First-principles data

Q: What does HSE give for LiRuCl₆ (No. 148) (remark: not the ground state)?
A: The elastic constant C44 is 6.29 GPa, the maximum spin magnetic moment on a single atom is 1.991 Bohr magnetons, the Poisson's ratio (Voigt–Reuss–Hill average) is 0.273, the longitudinal acoustic velocity (polycrystalline average) is 2.841 km s⁻¹, the isotropic aggregate V_S is 1.587 km s⁻¹ and the elastic Debye temperature θ_D is 183.2 K.

Task: estimate the GGA-PBEsol result for B4CO4 (I-4).
Answer: electron effective mass m* 0.55 m_0

Task: estimate the MACE-MPA-0 (machine-learned potential) result for cubic perovskite CsYbCl₃ (+0.8% uniaxial strain along [110]).
Answer: strain-induced change in total energy 0.233 meV/atom and uniaxial stress σ (positive in tension) 0.288 GPa

Task: estimate the r²SCAN result for Fe₆ZnGe (No. 123).
Answer: E_f -0.04 eV atom⁻¹

Measurements on unstrained InSe (P63/mmc) find a band gap of 1.27 eV (300 K, optical absorption).
Task: estimate the RS-DDH result for β-indium monoselenide (+1% uniaxial strain along [11-20]).
Answer: calculated band-gap energy 1.19 eV

Task: estimate the GLLB-SC result for SnC₂N₄ (No. 224).
Answer: electron effective mass m* 1.19 m_0

Task: estimate the LDA result for CrFe₄Pd (No. 216).
Answer: net magnetic moment μ 1.79 μ_B/atom

Task: estimate the vdW-DF2 result for Zr₃CuZn₂ (No. 99).
Answer: E_f -0.16 eV atom⁻¹

Q: What does r²SCAN give for Ga4N3As (P3m1) (+3% biaxial strain in the (10-10) plane, other dimensions held)?
A: The avg. NN distance r_NN is 2.040 Å, the shortest Ga–neighbor distance in the first coordination shell is 1.975 Å and the longest center-to-vertex distance in the Ga coordination polyhedron is 2.071 Å.

Q: What does HSE give for V₂MoN₃ (No. 155)?
A: The electronic density of states near the Fermi level (within about 0.2 eV) is 0.285 states/eV per atom, the G_Hill is 287.4 GPa, the modulus of elasticity (Hill average) is 692.1 GPa, the elastic constant C11 is 746.0 GPa, the elastic constant C12 is 188.6 GPa and the elastic constant C13 is 172.1 GPa.

Task: estimate the r²SCAN+SOC result for Ti3Al5 (P4/mmm).
Answer: electronic density of states near the Fermi level (within about 0.2 eV) 0.611 states/eV per atom

Q: What does HSE give for MgCdHg4Te6 (P3m1)?
A: The calculated direct band gap is 0.415 eV.

Q: What does r²SCAN give for Rh₄Ni (No. 87) (at 10 GPa)?
A: The calculated band-gap energy is 0.00 eV.

Q: What does HSE give for KLi₂F₃ (No. 71) (+1.6% biaxial strain in the (010) plane, other dimensions held)?
A: The calculated direct band gap is 9.156 eV, the strain-induced change in total energy is 1.999 meV/atom and the avg. in-plane stress (+ = tension) is 1.648 GPa.

Task: estimate the LDA result for InAlGa2As2Sb2 (Pm).
Answer: E_f -0.18 eV atom⁻¹

Q: What does GGA-PBEsol give for Pd₂CdZn₆ (No. 189)?
A: The V/N is 14.8 Å³/atom.

Task: estimate the r²SCAN result for ZrHfAg (P4/nmm) (on the lattice of ZrTaAg).
Answer: calculated band-gap energy 0.00 eV

Task: estimate the GGA-PBEsol result for YAu₅ (No. 189).
Answer: elastic constant C44 19.51 GPa, ħω_p (directional average) 5.591 eV, basal-plane Drude plasma energy ħω_p 4.962 eV, intraband plasma energy for polarisation parallel to the c axis 6.673 eV, ⟨ρλ⟩ (orientational average) 12.43 10⁻¹⁶ Ω m² and (ρλ)_ab 14.14 10⁻¹⁶ Ω m²

Q: What does r²SCAN give for ordered Mg₀.₆Zn₀.₄O (No. 71) (at 2 GPa)?
A: The longest center-to-vertex distance in the Zn coordination polyhedron is 2.143 Å and the volumetric strain is -1.080 %.

Q: What does HSE give for Sr₂GeTe₂F₂ (No. 115)?
A: The calculated band-gap energy is 1.50 eV.

Task: estimate the GGA-PBEsol result for LiAgCl₂ (No. 122).
Answer: electron effective mass m* 0.42 m_0

Task: estimate the HSE result for Cd₃Pt₄Li (No. 139).
Answer: E_f -0.49 eV atom⁻¹

Task: estimate the r²SCAN result for RuIrGe2 (P4/mmm).
Answer: electronic density of states near the Fermi level (within about 0.2 eV) 0.643 states/eV per atom, mean Fermi velocity ⟨v_F⟩ 3.979 10⁵ m/s, ħω_p (directional average) 6.393 eV, basal-plane Drude plasma energy ħω_p 6.446 eV, intraband plasma energy for polarisation parallel to the c axis 6.286 eV and ⟨ρλ⟩ (orientational average) 9.198 10⁻¹⁶ Ω m²

Q: What does r²SCAN+SOC give for ZrTaFe₂ (No. 123)?
A: The electronic density of states near the Fermi level (within about 0.2 eV) is 0.703 states/eV per atom, the maximum spin magnetic moment on a single atom is 1.479 Bohr magnetons and the maximum absolute m_orb over all atomic sites is 0.031 Bohr magnetons.